Calculated properties

crystal  space group  system  lab value  theory  remark  result
cubic perovskite sodium niobate  -  -  NaNbO3 (Pbcm): smallest direct gap 4.45 eV (295 K, spectroscopic ellipsometry)  TASK  -  calculated minimum direct energy gap 3.281 eV
bismuth(III) sulfide  P31c  +1.6% (0001) biaxial strain  Bi2S3 (Pnma): smallest direct gap 1.7 eV (electrodeposited film)  r²SCAN  -  calculated minimum direct energy gap 1.360 eV
GeF4  C2/c  +3% biaxial strain in the (010) plane  -  DD-r²SCANH  -  calculated minimum direct energy gap 13.30 eV
HgCd₃Te₄  Fmm2  +1.5% strain applied along the [110] axis  Cd0.75Hg0.25Te (alloy, F-43m): optical gap 1.15 eV (film, electrodeposited as x = 0.72, annealed at 300 C with Hg loss, optical absorption)  evGW0@r²SCAN  -  calculated minimum direct energy gap 1.050 eV
ZnHg₂CdS₄  P3m1  -  -  optPBE-vdW  doubtful: the gap is so narrow that the bands may be crossed or inverted  calculated minimum direct energy gap 0.074 eV
NaIBr₆  P1̄  -  -  WC  -  calculated minimum direct energy gap 1.415 eV
MgZn4SSe4  R3m  -  -  GW (G0W0 from r²SCAN)  -  calculated minimum direct energy gap 2.856 eV
MgRb₂IBr₃  Immm  under an applied pressure of 4.5 GPa  -  M05-2X  -  calculated minimum direct energy gap 7.881 eV
TaTlF₈  Amm2  -  -  DSH  -  calculated minimum direct energy gap 6.810 eV; median optical transition energy 15.48 eV
VKSe₂  P6₃/mmc  -  -  SG4  -  calculated minimum direct energy gap 0.673 eV
TiZrHfSe₆  P312  +0.5% (0001) biaxial strain  -  vdW-DF-cx  doubtful: the gap is so narrow that the bands may be crossed or inverted  calculated minimum direct energy gap 0.663 eV
SnCaTeO₆  P312  -  -  GGA-PBEsol  -  calculated minimum direct energy gap 2.943 eV
Bi₄Ag₂Mg₂Sr₃  P3̄m1  -2.4% (0001) biaxial strain  -  SCAN0  -  calculated minimum direct energy gap 0.948 eV
C₁₃H₁₀N₄Te₅  C2  -0.75% (010) biaxial strain  -  r²SCAN+D4+SOC  -  calculated minimum direct energy gap 1.453 eV
Ga₃InTe₂Se₂  Cm  -3% strain along [010], no Poisson relaxation  -  HSE06+D3  -  calculated minimum direct energy gap 1.135 eV; elastic strain energy 7.082 meV per atom; uniaxial stress σ (positive in tension) -2.506 GPa
GaAlS3  Cmc21  -1.5% biaxial strain in the (010) plane  -  PBEsol+D3(BJ)  -  calculated minimum direct energy gap 2.729 eV